compound	space group	system	lab value	method	remark	atomic volume [Å^3/atom]
orthorhombic Cd3ZnTe4	Amm2	uniaxially strained by +1.5% along [100]	-	HSE06 hybrid DFT	-	33.9
tetragonal MgBeGeSiAs4	I-4	-	-	r2SCAN meta-GGA	-	21.7
eta-Ti3N2	R-3m	10 GPa	-	HSE06 hybrid DFT	-	10.5
monoclinic CaSe2	C2/c	-	-	OFR2	-	25.0
tetragonal VNi2Ag	P4/mmm	-	-	r²SCAN+rVV10	-	12.6
orthorhombic Ni5Al3	Cmmm	-	-	EAM (force field)	-	11.2
monoclinic InGa2Al3As4Sb2	Cm	-	-	r²SCAN0	-	25.4
MgZrRu4	F-43m	+3% biaxial strain in the (001) plane	-	DFT-LDA	-	15.6
cubic Mn3Co	Pm-3m	-	-	PET-OMat-S (machine-learned potential)	-	11.1
trigonal TlGaAlP3	P3m1	-	-	vdW-DF-cx	-	22.5
cubic Mn3Sn	Fm-3m	-	Mn3Sn (P63/mmc): volume = 15.77 Å³/atom (diffraction)	MACE-MPA-0 (machine-learned potential)	not the ground state	14.2
tetragonal AlSb2O4Br	P4/mmm	-	-	DFT (PBEsol)	-	14.3
monoclinic CdMg3ZnS2Te3	Cm	(001) plane strained biaxially by -1.6%	-	r2SCAN meta-GGA	-	28.0
monoclinic Mg2HfO4	C2/m	-	-	r²SCAN+D3(BJ)	-	12.6
orthorhombic La2Pt2O3N	Fmmm	-	-	DFT (PBEsol)	-	14.2
Al2InGaPSb3	Amm2	-	-	SCAN+rVV10	-	27.9
Ag2MgSnCl6	R3	-	-	r2SCAN meta-GGA	-	24.6
trigonal InGaAlAs3	P3m1	uniaxially strained by -3% along [0001]	-	GFN1-xTB (tight binding)	-	23.6
tetragonal Sc2N	I4_1/amd	-	-	DFT (PBEsol)	-	15.5
Ti6HfSiC4	P-6m2	-	-	r2SCAN meta-GGA	-	12.8
orthorhombic zirconium disilicide	Cmcm	-	volume = 16.71 Å³/atom (diffraction)	WC	-	16.4
antifluorite lithium telluride	Fm-3m	(001) plane strained biaxially by -0.5%	unstrained Li2Te (Fm-3m): volume = 22.93 Å³/atom (diffraction)	LC-ωPBE	-	22.0
orthorhombic RbMgCuSe2	Cmme	-	-	DFT (PBEsol)	-	26.2
CaAg2	Imma	-	volume = 23.05 Å³/atom (diffraction)	DFT (PBEsol)	-	22.3